{"formula": "spinel CdGa2O4", "sg": "Fd-3m", "measured": "band gap = 3.5 eV (powder, diffuse reflectance)", "xc": "DD-RSH-CAM with spin-orbit coupling", "calculated energy band gap [eV]": 4.60}
{"formula": "aluminum monoselenide", "sg": "No. 194", "xc": "HSE06", "calculated energy band gap [eV]": 1.81}
{"formula": "holmium oxychloride", "sg": "No. 129", "xc": "HSE06", "remark": "4f levels left out", "calculated energy band gap [eV]": 6.49}
{"formula": "MgTiSi2Te6", "sg": "No. 146", "xc": "r2SCAN", "calculated energy band gap [eV]": 0.81}